Q: What does PBEsol give for Pd5Au4 in C2/m?
A: The average volume per atom is 15.6 Å3/atom.

Task: estimate the r2SCAN result for Ba5Pt2Sn in I4/mcm.
Answer: elastic tensor component C44 13.69 GPa, Poisson's ratio ν_H in the Hill approximation 0.327, speed of sound (longitudinal, polycrystalline) 2.550 km s⁻¹, transverse wave speed c_T in a polycrystalline solid 1.294 km s⁻¹ and Debye temperature from elastic constants 129.5 K

Task: estimate the HSE06+D3(BJ) result for rhombohedral C₄Cl₃CoO₄Ge in R3 (at 1 gigapascals) (remark: doubtful).
Answer: hole effective mass (harmonic mean over directions) 7.635 m_e

Q: What does r2SCAN give for rhombohedral K₂FeRuO₆ in R3m (uniaxially strained by -1% along [0001])?
A: The mean strain normal to the load axis is 0.089 %.

Task: estimate the PET-MAD-S 1.6+D3(BJ) (machine-learned potential) result for tetragonal AgCd₂AlSe₄ in I4̄2m.
Answer: average volume per atom 26.2 Å3/atom

Q: What does PET-OMat-S (machine-learned potential) give for NbAgCu4 in F-43m?
A: The speed of sound (longitudinal, polycrystalline) is 4.988 km s⁻¹, the transverse wave speed c_T in a polycrystalline solid is 2.609 km s⁻¹ and the Debye temperature from elastic constants is 363.8 K.

Task: estimate the SevenNet-l3i5+D3(BJ) (machine-learned potential) result for Ag2CdZn3Ga2S8 in P1.
Answer: average volume per atom 21.1 Å3/atom

Task: estimate the OFR2 result for monoclinic SnV₂S₆ in C2/m (ferromagnetic (010) sheets with alternating magnetization) (remark: doubtful: it includes the strain energy of another functional's geometry).
Answer: energy relative to the ferromagnetically initialized configuration 91.00 meV per V atom

Task: estimate the r2SCAN result for LaAu in P63/mmc (on the lattice of LaPt).
Answer: calculated band gap 0.00 eV

Measurements on unstrained C2H8ClN5O (P-1) find a volume of 9.67 Å³/atom (120 K, diffraction).
Task: estimate the HSE06+D3(BJ) result for triclinic C₂H₈ClN₅O in P1̄ (uniaxially strained by -4.5% along [001]).
Answer: average volume per atom 9.7 Å3/atom

Q: What does HSE06 give for In2AlPAs2 in Pm?
A: The calculated minimum direct band gap is 1.100 eV.

Q: What does r2SCAN+D3(BJ) give for orthorhombic C₂H₁₀N₂O₅ in P2₁2₁2 (at 8 gigapascals)?
A: The longest C bond length in the first coordination shell is 1.252 angstrom and the volumetric strain is -17.61 %.

Q: What does rVV10 give for tetragonal Ti₂VPtN in P4/mmm?
A: The calculated band gap is 0.00 eV.

Task: estimate the r2SCAN result for RbKLi2Cd2Te4 in C222.
Answer: average volume per atom 32.1 Å3/atom

Q: What does PET-OMAD-S (machine-learned potential) give for rhombohedral In₄Al₃N₄Sb₃ in R3m?
A: The average volume per atom is 19.2 Å3/atom.

Q: What does PBEsol give for In5Al3PSb7 in Pmm2 (on the lattice of Ga5Al3PSb7) (remark: doubtful)?
A: The average electron effective mass is 0.21 m_e.